Simulation summary

1. GeSn2N4 in #11, -1.5% uniaxial strain along [001]: r²SCAN (remark: doubtful) mh* (harmonic average over directions) 7.030 m0
2. SnSi5C6 in #156, -1.5% biaxial strain in the (0001) plane: GFN1-xTB (tight binding) mh* (harmonic average over directions) 1.310 m0
3. Ga2AlPAs2 in #156, +0.5% biaxial strain in the (0001) plane: HSE06@PBE calculated Eg 1.49 eV
4. MnZn in Pm-3m: PW91 volume per atom 13.3 A^3/atom; vs observed: volume 14.47 Å³/atom (diffraction)
5. ordered NiGe0.25Si0.75 in #6: WC (remark: doubtful: it includes the strain energy of another functional's geometry) ΔHf -0.50 eV/atom
6. YAl3N4 in #65, +3% biaxial strain in the (001) plane: GLLB-SC calculated Eg 3.63 eV
7. CuNi3Sn2Bi in #8, +1% uniaxial strain along [001]: GGA-PBEsol near-Fermi-level density of states (DOS, window half-width ≈ 0.2 eV) 0.521 states/eV per atom, E(ε) − E(0) 0.438 meV/atom, σ_uniaxial (tensile > 0) 0.661 GPa
8. ordered Hf0.75Zr0.25O2 in #115: r²SCAN (remark: doubtful: it includes the strain energy of another functional's geometry) ΔHf -3.85 eV/atom
9. CrPb2O5 in #12, +1.6% uniaxial strain along [100]: HSE calculated Eg 2.75 eV; vs observed: CrPb2O5 (C2/m): band gap 2.4 eV (film, spectral photoconductivity)
10. CoNiAl2 in #123: MACE-MPA-0 (machine-learned potential) lowest Γ-point phonon frequency excluding acoustic modes (imaginary reported as negative) 160.7 cm-1
11. TaMoS4 in #8: PBE+D3(BJ) calculated Eg 0.00 eV
12. ordered Mg0.25Cd0.75S0.5Se0.5 in #38: GGA-PBEsol mh* (harmonic average over directions) 0.279 m0
13. TiTaO4 in #65: r²SCAN (remark: doubtful: it includes the strain energy of another functional's geometry) ΔHf -3.15 eV/atom
14. rhombohedral Bi2Se3, +1.6% biaxial strain in the (0001) plane: GFN1-xTB (tight binding) E(ε) − E(0) 3.051 meV/atom, average in-plane stress (σxx + σyy)/2 (tensile > 0) 1.167 GPa
15. K2ClBr in P4/mmm: PBE+D3 lowest Γ-point phonon frequency excluding acoustic modes (imaginary reported as negative) 48.51 cm-1, orientationally averaged electronic relative permittivity εr,∞ 2.391, n_avg (long-wavelength limit, mean over directions) 1.546, linear birefringence (e-ray index minus o-ray index) 0.000
16. WO2, two-dimensional structure: HSE calculated direct gap Eg,dir 2.773 eV
17. Heusler Rh2CuSn in Fm-3m, +1.2% biaxial strain in the (001) plane: GGA-PBE (remark: without LO-TO splitting) maximum zone-center phonon frequency (no LO-TO splitting) 197 cm-1
18. MnAl in Pm-3m, +4.5% shear strain between [110] and [001]: GGA-PBEsol net spin moment 0.93 μB/atom
19. K2La2Sb2O in Imm2: MACE-MPA-0 (machine-learned potential) Voigt–Reuss–Hill shear modulus 16.66 GPa, Hill-averaged Young's modulus 43.14 GPa
20. PbNi2O3 in #65, at 4 GPa: r²SCAN volume per atom 12.9 A^3/atom
21. PdNiSi2 in #11, +1.5% biaxial strain in the (001) plane: revPBE near-Fermi-level density of states (DOS, window half-width ≈ 0.4 eV) 0.291 states/eV per atom
22. Li4PCl in #166, +1% biaxial strain in the (0001) plane: DFT-LDA volume per atom 17.4 A^3/atom
23. TiNi2In in Fm-3m, +1.5% biaxial strain in the (001) plane, other dimensions held: MACE-MPA-0 (machine-learned potential) E(ε) − E(0) 5.422 meV/atom, average in-plane stress (σxx + σyy)/2 (tensile > 0) 3.886 GPa
24. Mg3S2Se in #164: PET-MAD-S 1.6 (machine-learned potential) volume per atom 18.6 A^3/atom